* AgHfRbTe3(001) surface (space group P21/m): r²SCAN+rVV10 γ_surf 0.37 J/m^2
* CoNi2Sc6 (space group Immm): r2SCAN meta-GGA bulk modulus K 78 GPa
* Ga3MgTi5(10-10) surface (space group P63/mcm): r2SCAN meta-GGA r2SCAN E_ads(H2O, molecular) -0.83 eV
* MnMoZr(103) surface (space group Imma): r2SCAN meta-GGA (remark: on (103), next to Mn, Mo and Zr) DFT-r2SCAN energy of side-by-side H2 dissociation products -1.14 eV
* SrMg9Zn2 (space group I41/amd): r2SCAN meta-GGA density ρ 2.63 g/cm³, E_compound − E_competing phases -12 meV atom⁻¹, cohesive energy 1.77 eV per atom, total DOS at the Fermi energy 0.34 per eV per atom
* Li10O9Zn4(211) surface (space group P42/nmc): r2SCAN meta-GGA γ_surf 1.08 J/m^2
* Pt3Ti2(110) surface (space group Cmcm): r2SCAN meta-GGA γ_surf 1.89 J/m^2
* AsHgInSe (space group R3m): r2SCAN meta-GGA shear modulus 21 GPa, Young's modulus 56 GPa
* CrMg3O36V16 (space group P1): r²SCAN+U atomic volume 11.6 Å3/atom
* TaNi2Se2S (space group P21/m), (10-1) surface, no spin: r²SCAN+rVV10 γ_surf 0.20 J/m^2
* C-type O7Si2Yb2: r2SCAN meta-GGA formation energy -3.30 eV per atom
* Au4Pd4Sc(110) surface (space group I4/mmm): r2SCAN meta-GGA electron work function 4.91 eV
* Cu2InS3 (space group Fdd2): HSE06 hybrid DFT magnetization M 0.00 μB per atom
* Mg4TeSe2S (space group Pmn21), (010) surface: r2SCAN meta-GGA valence band maximum below the vacuum level 6.25 eV
* CoGaGe2 (space group Cmcm), indium dissolved at low concentration: r2SCAN meta-GGA solution enthalpy ΔH_sol of indium 0.09 eV, indium solution energy E_sol at saturation 0.09 eV, volume change per In solute atom 5.8 Å³
* AgAsS (space group Pnma): r2SCAN meta-GGA formation energy of the most stable exchange antisite pair 2.10 eV
* SrNi2Ge2 (space group I4/mmm): r2SCAN meta-GGA equilibrium crystal shape (ECS) elongation 1, Wulff shape flatness 1.28, percentage area of the main crystallographic form in the equilibrium habit 55 %, ⟨γ⟩_Wulff 0.98 J/m^2, formation energy at a particle size of 5 nm -0.380 eV per atom, equilibrium morphology sphericity 0.93
* O3RhSm (space group Pnma): r2SCAN meta-GGA atomic volume 11.9 Å3/atom [observed: volume 11.81 Å³/atom (294 K, diffraction)]
* CuHf3O (space group Cmcm): r²SCAN+rVV10 atomic volume 15.6 Å3/atom
* F8Na5Tl (space group I-4): HSE06 hybrid DFT computed Eg^dir 5.36 eV
* Mo5W4 (space group I4/mmm): r2SCAN meta-GGA density ρ 14.24 g/cm³, E_compound − E_competing phases 10 meV atom⁻¹, cohesive energy 6.67 eV per atom, total DOS at the Fermi energy 0.44 per eV per atom
* Ga3Nd3Ni2(001) surface (space group Cmcm), no spin: r2SCAN meta-GGA γ_surf 1.00 J/m^2
* TiTaSe (space group P4/nmm): optB86b-vdW formation energy -0.77 eV per atom
* zinc-blende GaN: DD-r²SCANH with spin-orbit coupling offset of the lowest direct gap above the band gap computed with DD-r²SCANH 0.00 eV
* orthorhombic LaGaO3 (space group Pnma): G0W0@r²SCAN (with r²SCAN's spin-orbit coupling added) computed Eg^dir (G0W0+SOC) 5.97 eV, computed ΔEg (direct minus fundamental, SOC-corrected G0W0) 0.11 eV
* Rh5Ru3 (space group Pmm2): r2SCAN meta-GGA density ρ 12.44 g/cm³, E_compound − E_competing phases 19 meV atom⁻¹, cohesive energy 5.75 eV per atom, total DOS at the Fermi energy 1.12 per eV per atom
* Hf2MoTl(110) surface (space group Fm-3m): r2SCAN meta-GGA r2SCAN E_ads(NH3, molecular) -1.21 eV
* ThNi2Al3 (space group P6/mmm), (20-21) surface, no spin: r2SCAN meta-GGA electron work function 3.82 eV
* BeCu2GeS4 (space group I-42m): r²SCAN+rVV10 magnetization M 0.00 μB per atom
* Ga16Ir7Zr6 (space group Fm-3m): r2SCAN meta-GGA formation energy -0.67 eV per atom
* LiNiO4Sn(101) surface (space group Imma): r2SCAN meta-GGA γ_surf 0.96 J/m^2
* Ca2SiB2O7 (space group P-421m): Slack's formula on r²SCAN's elastic constants phonon thermal conductivity at T = 300 K (Slack model) 13.6 W/(m·K)